paraelectric LiNbO₃ [R3̄c], +3% biaxial strain in the (0001) plane
functional: rev-vdW-DF2
average volume per atom: 11.3 Å^3/atom
experimental value: unstrained LiNbO3 (R-3c): volume = 10.29 Å³/atom (diffraction)

intermetallic Lu₄RuAuAg₂ [R3̄m]
functional: DFT (r2SCAN)
DOS within ~0.2 eV of EF: 0.500 states/eV per atom